Benchmark for Cu2Mo3Se4 (P-1)

Volume: calculated: DFT-r2SCAN 19.63 Å³/atom | experiment: 18.30 Å³/atom (173 K, diffraction)